Within HSE06, GaAlBSb3 (space group #8) is found to have a volume of 25.0 Å³/atom.
Within MACE-MPA-0 (machine-learned potential), MgHg2ZnSe4 (space group Ama2) is found to have a volume of 28.1 Å³/atom.
cubic barium plutonate was studied in SevenNet-0 (machine-learned potential), where its volume equals 17.2 Å³/atom. Experiment gives BaPuO3 (Pnma) a volume of 16.84 Å³/atom (diffraction).
Within PET-OMat-S (machine-learned potential), CuCd2GaS4 (space group #31) is found to have a volume of 22.4 Å³/atom.
Within r2SCAN, Mg2MoO5 (space group #63) (under 10 GPa pressure) is found to have a volume of 11.0 Å³/atom.
BeOsSi (space group I4mm) was studied in SevenNet-l3i5+D3(BJ) (machine-learned potential), where its volume equals 11.1 Å³/atom.
GdAuAl4Ge2 (space group #166) was studied in HSE06, where its volume equals 20.0 Å³/atom.
Ta2Mo2CN3 (space group #156) (-0.5% axial strain in the [0001] direction) was studied in PBEsol, where its volume equals 10.3 Å³/atom.